{"formula": "Ba₂AlSbS₅", "sg": "Pnma", "xc": "r2SCAN+rVV10", "calculated bandgap [eV]": 2.78, "measured": "band gap = 2.57 eV (powder, 295 K, diffuse reflectance)"}
{"formula": "Ti₄PN₂S", "sg": "P-6m2", "xc": "r2SCAN meta-GGA", "calculated bandgap [eV]": 0.00}
{"formula": "Ba2GdO3Br", "sg": "P4/nmm", "xc": "HSE06 hybrid DFT", "calculated bandgap [eV]": 4.67}
{"formula": "LiPbPO₄", "sg": "Pna2₁", "xc": "HSE06 hybrid DFT", "calculated bandgap [eV]": 4.79}